Simulation summary

compound  symmetry  system  theory  remark  result  experimental value
Ni5Al3  Cmmm  +2% (010) biaxial strain  DFT (PBEsol)  -  DOS within ~0.2 eV of EF 0.473 states/eV per atom; elastic strain energy 6.733 meV atom⁻¹; mean biaxial stress (tension positive) 4.457 GPa  -
Ni2AuCu3  P4/mmm  -  HISS  -  lowest zone-center optical phonon frequency (negative if imaginary) 93.87 cm⁻¹  -
LuSbS  I4/mmm  -  DFT (PBEsol)  -  bulk modulus 82 GPa  -
La8Se11S  Pm  -  DFT (r2SCAN)  -  volume per atom 28.1 Å³/atom  -
BaBiBO4  C2/m  -  DFT (r2SCAN)  -  electron effective mass m* 0.78 m_e  -
Nb4Rh4Bi3Sb  P-43m  -  optB88-vdW  doubtful  E_f -0.08 eV per atom  -
AlB2-type HfB2  P6/mmm  -  AM05+SOC  -  DOS within ~0.4 eV of EF 0.097 states/eV per atom  -
IrCuAl3  I4mm  -  MACE-MPA-0 (machine-learned potential)  -  c11 220.0 GPa; c12 96.72 GPa; c13 96.36 GPa; c33 135.2 GPa; c44 -28.22 GPa  -
FeAsS  P2_1/c  at 4.5 GPa  hybrid DFT (HSE06)  -  calculated min. direct gap 1.685 eV  FeAsS (P21/c) at ambient pressure: band gap 0.78 eV
Hf4CO  P2/m  -  hybrid DFT (HSE06)  -  θD from elastic constants 371.3 K  -
BaCaCu4Si4  Cmmm  -  DFT (r2SCAN)  -  calculated band gap Eg 0.00 eV  -
MgHgS2  P3m1  -  DFT (PBEsol)  -  lowest zone-center optical phonon frequency (negative if imaginary) 23.18 cm⁻¹  -
AuCNS  R3m  -  rev-vdW-DF2  -  lowest zone-center optical phonon frequency (negative if imaginary) -83.87 cm⁻¹  -
Cu3Au-type Ni3Sn  -  -0.8% uniaxial deformation along [001]  DFT (r2SCAN)  -  lowest zone-center optical phonon frequency (negative if imaginary) 146.9 cm⁻¹  -
MgCd3S2Se2  R3m  -2% (0001) biaxial strain  DFT (r2SCAN)  without LO-TO splitting  highest optical phonon frequency at Γ 319 cm⁻¹  -
CrIr  Pmma  -  AM05  -  lowest zone-center optical phonon frequency (negative if imaginary) 109.6 cm⁻¹  -
Ga2Al3N5  R3m  at 4 GPa  LAK  -  calculated min. direct gap 3.945 eV  Ga2Al3N5 (alloy, P63mc): band gap 5.0 eV (film, 10 K, band-edge photoluminescence peak)
Mg3InN3  P4/mmm  -  DFT (r2SCAN)  -  lowest zone-center optical phonon frequency (negative if imaginary) 101.1 cm⁻¹  -
Sc3Pd2Ni  P4/mmm  -2% uniaxial deformation along [110]  DFT (PBEsol)  -  calculated band gap Eg 0.00 eV  -
AlN  P4_2/mnm  +2% (110) biaxial strain  PET-MAD-S 1.6+D3(BJ) (machine-learned potential)  -  mean κ_lat (T = 300 K) 185.3 W m-1 K-1; κL (⊥ c, 300 K) 158.0 W m-1 K-1; κph ∥ c at 300 K 239.8 W m-1 K-1; Tr(κL)/3 at 300 K with zero isotopic mass variance 185.4 W m-1 K-1  unstrained AlN (P63mc): thermal conductivity 285 W/(m K) (295 K); unstrained AlN (phase not stated): thermal conductivity 209 W/(m K) (ceramic, sintered with 5% Y2O3 + 1.0% C, yttrium aluminate second phase)
rutile MgF2  P42/mnm  -  optB88-vdW  -  calculated min. direct gap 6.876 eV  band gap 12.4 eV (reflectance)
Hf2PdSi2  Immm  -  HSEsol  -  volume per atom 16.2 Å³/atom  -
TiPtAuCu  I-4m2  -  PET-MAD-S 1.6 (machine-learned potential)  -  volume per atom 14.9 Å³/atom  -
NiAg2In  I4/mmm  -  hybrid DFT (HSE06)  doubtful  mean Fermi speed 11.07 10⁵ m/s  -
Ba2IrPtO6  Fm-3m  -  SCAN  not the ground state; doubtful: it includes the strain energy of another functional's geometry  E_f -1.63 eV per atom  -
LaZnAl2Ge  Fmm2  -  HISS  -  volume per atom 19.9 Å³/atom  -
In2Al3P5  I-4m2  -  PBE0  -  calculated min. direct gap 2.816 eV; Hill-averaged shear modulus GH 44.06 GPa; VRH-averaged elastic modulus E 112.3 GPa; c11 150.7 GPa; c12 35.62 GPa; c13 62.79 GPa  -
Ga4NP2As  R3m  -  DFT (r2SCAN)  -  E_f -0.32 eV per atom  -
SrMgZnAl  F-43m  at 1.5 GPa  HISS+SOC  -  calculated band gap Eg 0.00 eV  -
TaCrSiC3  P3m1  lattice fixed to that of TaMoSiC3  DFT (PBEsol)  -  lowest zone-center optical phonon frequency (negative if imaginary) 88.05 cm⁻¹  -
HfTiC  Fmmm  on the lattice of HfMoC  rev-vdW-DF2  -  DOS within ~0.2 eV of EF 0.585 states/eV per atom  -
ScRhCoCd  Imm2  -  DFT (PBEsol)  doubtful  spin polarization around the Fermi energy -28.39 %  -